According to optB88-vdW, alpha-zinc pyrovanadate (sheared by +2.25% between the [010] and [100] axes) has a calculated band gap of 2.5 eV.
At the r²SCAN level, Cs2PbBrI3 [Immm] (+1.6% biaxial strain in the (001) plane, other dimensions held) (remark: without LO-TO splitting) shows a highest zone-center phonon of 90 cm⁻¹.
At the MACE-MPA-0 (machine-learned potential) level, NiCu2Mo [P4/mmm, tetragonal] (remark: doubtful: it relaxed to a cell whose proportions differ from the given one's by over 8%) shows a lowest optical phonon at the zone centre (negative if imaginary) of 29.71 cm⁻¹.
When unstrained Ga2O3 (C2/m) is measured, the electronic permittivity is 3.7 (from n squared). When unstrained Ga2O3 (β, C2/m) is measured, the refractive index is 1.95 (at 800 nm, approximate, anisotropy very small). At the PBEsol level, beta-gallium(III) oxide (biaxial ε_∥ = -2.4%, (100) plane) shows a lowest optical phonon at the zone centre (negative if imaginary) of 99.08 cm⁻¹, a mean electronic relative permittivity of 4.122 and a long-wavelength refractive index (mean over directions) of 2.030.
At the PET-OMat-S (machine-learned potential) level, Ga3InP2Sb2 [P3m1, trigonal] shows a shear modulus (Hill average) of 30.33 GPa, a Young's modulus (Hill average) of 76.23 GPa, an elastic constant C11 of 93.90 GPa, an elastic constant C12 of 36.15 GPa, an elastic constant C13 of 23.78 GPa and an elastic constant C33 of 114.8 GPa.
According to HSEsol, Ag5Ir [Cmmm, orthorhombic] has a density of states within about 0.2 eV of the Fermi level of 0.298 states/eV per atom.
According to r2SCAN+rVV10, Mg6SO3Se2 [P1, triclinic] (+3% biaxial strain in (100), no Poisson relaxation) has an energy relative to the unstrained cell of 16.72 meV/atom and a mean in-plane stress, positive in tension of 4.897 GPa.
At the LDA (VWN) level, Rh3Si [P4/mmm, tetragonal] shows a calculated band gap of 0.0 eV.
According to HSE06, In2AlSe2S2 [C2/m, monoclinic] has a volume of 22 Å³ per atom.
According to HSE12s, cubic perovskite MoBaO3 (uniaxially strained by +1% along [001]) has a density of states within about 0.2 eV of the Fermi level of 0.328 states/eV per atom, an energy relative to the unstrained cell of -0.242 meV/atom and a uniaxial stress, positive in tension of 0.460 GPa.
According to HSE06, strontium tungstate [Cmc21, orthorhombic] has a calculated smallest direct gap of 3.900 eV.
Experiment gives BaLa2ZnO5 (I4/mcm) an optical gap of 4.7 eV (roughly, from a Tauc plot for an indirect gap, at an unstated temperature, by diffuse reflectance, on a powder). At the HSE06 level, BaLa2ZnO5 [I4/mcm] shows a calculated band gap of 4.7 eV.
At the MEAM (force field) level, L12 Ni3Mn (uniaxially strained by -1% along [110]) shows an energy relative to the unstrained cell of 0.726 meV/atom and a uniaxial stress, positive in tension of -2.089 GPa.
At the PET-OMAD-S (machine-learned potential) level, ZnHg2Cd2S5 [R3m, rhombohedral] (biaxial ε_∥ = -1.5%, (0001) plane) shows a volume of 23 Å³ per atom.
According to r2SCAN+SOC, SnGe2C [R3m, rhombohedral] (biaxial ε_∥ = +2%, (0001) plane) has a density of states within about 0.2 eV of the Fermi level of 0.048 states/eV per atom.
At the PBEsol+DMFT level, Zn3RuCa2 [R-3m, rhombohedral] shows a calculated band gap of 0.0 eV.